Computed values

| Crystal | Symmetry | System | Method | Remark | Result | lab value |
|---|---|---|---|---|---|---|
| Mg2Al3GaO8 | Cm | - | HSE06+BSE | - | index of refraction n at a wavelength of 589 nm accounting for electron-hole attraction 1.843 | - |
| BaZn2Pb3S6 | C2/m, No. 12 | - | GGA-PBEsol | without LO-TO splitting | highest phonon wavenumber at q = 0 (without LO–TO splitting) 286 cm-1 | - |
| ordered Ge0.75Si0.25 | Pmma, No. 51 | - | Tersoff (force field) | - | wavenumber of the lowest-lying optical phonon at the Brillouin zone centre (negative if imaginary) 101.4 cm-1 | - |
| Ca4TeSBr2 | P2/m, No. 10 | - | GGA-PBEsol | - | ΔE_f -1.69 eV atom⁻¹ | - |
| Ra2SrCaBr8 | C2/m, No. 12 | - | GGA-PBEsol | - | ε_s 13.0 | - |
| Zn2SnS4 | I-4, No. 82 | - | SevenNet-l3i5+D3(BJ) (machine-learned potential) | without LO-TO splitting | highest phonon wavenumber at q = 0 (without LO–TO splitting) 347 cm-1 | - |
| KLaSi2O6 | Fm-3m, No. 225 | - | GGA-PBEsol | - | ε_s 22.9 | - |
| Li2MgCdN2 | R3m | - | r2SCANh | - | calculated bandgap energy 1.47 eV | - |
| Sr2HfO3F2 | P4/nmm, No. 129 | - | GGA-PBEsol | doubtful: the cell is unstable against strain in DFT | elastic constant C11 154.9 GPa; elastic constant C12 48.40 GPa; elastic constant C13 68.68 GPa; elastic constant C33 110.1 GPa; elastic constant C44 -99.73 GPa | - |
| NaMgCuF6 | P312, No. 149 | - | TASK | doubtful | electron effective mass m* 7.67 m0 | - |
| SbF3 | Ama2, No. 40 | - | DD-RSH-CAM | - | calculated bandgap energy 7.54 eV | optical gap = 4.3 eV (UV-vis-NIR absorption edge) |
| ScZrTi2Sb2 | I4mm | - | r²SCAN | - | cell parameter a 3.997 angstrom; lattice parameter c 15.55 angstrom; mass per unit volume 6.353 g/cm^3; mean nearest-neighbour distance 2.867 angstrom; average distance between Zr and its 5 nearest neighbours 2.927 angstrom | - |
| CdIn2GeO6 | R-3, No. 148 | - | PET-MAD-S 1.6 (machine-learned potential) | without LO-TO splitting | highest phonon wavenumber at q = 0 (without LO–TO splitting) 689 cm-1 | - |
| TiAs | P63/mmc, No. 194 | under 7.5 GPa pressure | DFT-LDA | - | near-Fermi-level density of states (DOS, window half-width ≈ 0.2 eV) 0.372 states/eV per atom | - |
| In2Al2PAs3 | P3m1, No. 156 | (10-10) biaxial strain, ε = -1.2% | r²SCAN | without LO-TO splitting | highest phonon wavenumber at q = 0 (without LO–TO splitting) 437 cm-1 | - |
| Mo3Se2Te4 | P3m1, No. 156 | - | r2SCAN+rVV10 | - | average volume per atom 24.6 Å³/atom | - |
| Mg2HgZnS4 | P3m1, No. 156 | under 2 GPa pressure | DFT-LDA | - | calculated bandgap energy 1.06 eV | - |
| SrCaSn2Te2S2 | P2/m, No. 10 | - | vdW-DF2 | - | ΔE_f -1.15 eV atom⁻¹ | - |
| CuAl3Ga2O8 | Imm2, No. 44 | - | GGA-PBEsol | - | Voigt–Reuss–Hill shear modulus 78.77 GPa; Hill Young's modulus E_H 208.1 GPa; maximum zone-centre phonon frequency ω_max of the modelled cell 743.8 cm-1; energy of mixing ΔE_mix (reference states: CuGa5O8 and CuAl5O8, both in space group F-43m) 26.11 meV atom⁻¹; Poisson's ratio (Hill) 0.321; longitudinal sound velocity v_l (polycrystalline) 7.691 km s⁻¹ | - |
| TaSi4C3Ge2 | Cm | - | GGA-PBEsol | without LO-TO splitting | highest phonon wavenumber at q = 0 (without LO–TO splitting) 863 cm-1 | - |
| Ba2YAgO4 | P4/mmm | - | vdW-DF3-opt1 | - | wavenumber of the lowest-lying optical phonon at the Brillouin zone centre (negative if imaginary) 11.28 cm-1 | - |
| Fr4AuBr3 | Cmmm, No. 65 | - | GGA-PBEsol | - | polycrystalline shear wave velocity 0.957 km s⁻¹; elastic Debye temperature θ_D 87.27 K | - |
| InGa2N3 | I-4m2 | -1.5% uniaxial strain along [001] | GGA-PBEsol | - | average volume per atom 12.6 Å³/atom | - |
| CaPbHf2O6 | Imm2, No. 44 | - | DFT-LDA | - | average volume per atom 12.9 Å³/atom | - |
| Pt7Ni | Fm-3m | +2% biaxial strain in the (001) plane, other dimensions held | MEAM (force field) | - | energy difference ΔE with respect to the unstrained lattice 19.83 meV atom⁻¹; mean in-plane stress (negative in compression) 10.28 GPa | - |
| HgHfCl6 | R-3, No. 148 | - | GGA-PBEsol | - | electron effective mass m* 0.76 m0 | - |
| L12 MnNi3 | Pm-3m | -1% uniaxial strain along [001] | MEAM (force field) | - | average volume per atom 11.3 Å³/atom | unstrained MnNi3 (Pm-3m): volume = 11.60 Å³/atom (diffraction) |
| LiCuAl2O4 | R-3m, No. 166 | superlattice with a 1 + 1 repeat | MACE-MPA-0 (machine-learned potential) | - | elastic constant C11 267.5 GPa; elastic constant C12 83.67 GPa; elastic constant C13 43.95 GPa; elastic constant C33 456.9 GPa; elastic constant C44 -960.9 GPa | - |
| Mn3ZnC | Pm-3m | -2.4% biaxial strain in the (110) plane | r²SCAN | - | magnetization M 1.93 μ_B/atom | unstrained Mn3ZnC (perovskite, Pm-3m): saturation moment per atom = 0.6 μB |
| CsKWO2F4 | Cm, No. 8 | (001) biaxial strain, ε = -1.5% | r²SCAN | - | energy difference ΔE with respect to the unstrained lattice 1.168 meV atom⁻¹; mean in-plane stress (negative in compression) -0.702 GPa | - |
| KAgO2 | C2/m | - | GGA-PBEsol | - | polycrystalline shear wave velocity 1.965 km s⁻¹; elastic Debye temperature θ_D 259.4 K | - |
| Pb3Ge5 | Amm2 | +1.5% biaxial strain in the (010) plane | GGA-PBEsol | - | average volume per atom 29.6 Å³/atom | - |